First-principles data

1. Al2 As1 In2 Sb3 (space group C2): hybrid DFT (HSE06) calculated largest eigenvalue gap in the neighborhood of the Fermi level 1.089 eV, calculated energy separation between the highest filled and lowest empty states 1.089 eV
2. (110) ordered In0.5Al0.5Bi surface (space group I-42d), t_film = 7.0 Å: PET-OMAD-S (machine-learned potential) surface energy 0.4 J/m2
3. Cl1 Pd12 Se15 (space group Pm): vdW-DF3-opt2 electronic density of states near the Fermi level (within about 0.4 eV) 0.547 states/eV per atom
4. chalcopyrite ZnGeP2 (space group I-42d): HSE12s cell volume per atom 20 Å^3/atom [measured: volume 20.05 Å³/atom (diffraction)]
5. Al2 C1 Nb3 (space group P4132), Sc replacing Nb (Sc_{Nb}), 1 of 12 replaced: hybrid DFT (HSE06) calculated energy separation between the highest filled and lowest empty states 0.000 eV
6. C4 Si2 Ti5 W1 (space group P3m1): DFT (PBEsol) electronic density of states near the Fermi level (within about 0.4 eV) 0.307 states/eV per atom
7. (010) Ag1 Br1 H3 N1 surface (space group P21/m), t_film = 14.8 Å: HISS (remark: doubtful: it includes the strain energy of another functional's geometry) surface energy 0.1 J/m2
8. (100) Hg1 Li2 Se4 Si1 surface (space group I-42m), t_film = 11.4 Å: hybrid DFT (HSE06) CBM depth below vacuum 3.5 eV